Within r2SCAN meta-GGA, tantalum iron germanide (TaFeGe) (Pnma) is found to have a volume per atom of 14.5 Å³ per atom. thallium lutetium tungsten oxide (Tl₃Lu₃WO₁₂) (R3) was studied in r2SCAN meta-GGA, where its volume per atom equals 13.3 Å³ per atom. Within r²SCAN+rVV10, Mg₃SiSe (R-3m) is found to have a volume per atom of 22.7 Å³ per atom. Within r2SCAN meta-GGA, pyrochlore Ta₂Sn₂O₇ is found to have a volume per atom of 13.7 Å³ per atom. Experimentally, it has a volume of 13.08 Å³/atom (diffraction). Within r2SCAN meta-GGA, Bi₃AsO₆ (P-1) is found to have a volume per atom of 18.1 Å³ per atom. SnInScZnO₆ (R3) was studied in r2SCAN meta-GGA, where its volume per atom equals 11.8 Å³ per atom. beryllium thorium nitride (BeThN₂) (P2₁/m) was studied in SCAN, where its volume per atom equals 12.6 Å³ per atom. TaZrSi₂PS (P4/nmm) was studied in r2SCAN meta-GGA, where its volume per atom equals 16.1 Å³ per atom. ordered In₀.₅Ga₀.₅S (R3m) was studied in r²SCAN+rVV10, where its volume per atom equals 23.9 Å³ per atom. ZnSiN2 (I-42d) was studied in r2SCAN meta-GGA, where its volume per atom equals 10.2 Å³ per atom. Within r²SCAN+rVV10, AgBe6Au11O24 (Cm) is found to have a volume per atom of 12.2 Å³ per atom. hafnium germanide (Hf₁₇Ge₁₈) (P2₁) was studied in GGA-PBEsol, where its volume per atom equals 18.2 Å³ per atom. Within r²SCAN+rVV10, GaRh₄GeAs₂ (Pm) is found to have a volume per atom of 15.1 Å³ per atom. Within HSE06 hybrid DFT, SrLaMgTaO6 (P21) is found to have a volume per atom of 12.7 Å³ per atom. Within r2SCAN meta-GGA, barium hafnium niobium oxide (Ba₄Hf₃Nb₄O₁₅) (P4/mmm) is found to have a volume per atom of 14.0 Å³ per atom. zinc iron titanium oxide (Zn₁₁Fe₆Ti₆O₃₂) (C2/m) was studied in r²SCAN+U, where its volume per atom equals 10.9 Å³ per atom. Within r2SCAN meta-GGA, Hf3Pt2CuInSn2 (P3m1) is found to have a volume per atom of 20.8 Å³ per atom. Within r2SCAN meta-GGA, palladium thallium phosphide (Pd₂TlP₂) (I4/mmm) is found to have a volume per atom of 20.9 Å³ per atom. Within r2SCAN meta-GGA, Th₅La₅Sr₂O₁₈I₃ (Cmcm) is found to have a volume per atom of 20.9 Å³ per atom. Within r²SCAN+rVV10, AgCd2InS4 (Cmmm) is found to have a volume per atom of 19.8 Å³ per atom. Within r2SCAN meta-GGA, sodium yttrium aluminum carbide (NaY₂Al₇C₇) (R3m) is found to have a volume per atom of 13.1 Å³ per atom. Within r2SCAN meta-GGA, NbCo₃ intermetallic (P6₃/mmc) is found to have a volume per atom of 12.1 Å³ per atom. Within r²SCAN+rVV10, sodium praseodymium telluride (NaPrTe₂) (R-3m) is found to have a volume per atom of 33.3 Å³ per atom. Measurements on NaPrTe2 (Fd-3m) find a volume of 33.19 Å³/atom (diffraction). PdAuBi (P63/mmc) was studied in r²SCAN+rVV10, where its volume per atom equals 19.8 Å³ per atom.